Calculated properties

With SCAN, we obtain for CaPb3 in Pm-3m, #221 a volume of 29 Å³ per atom. In experiments on CaPb3 (Pm-3m), the volume is 29.25 Å³/atom (diffraction).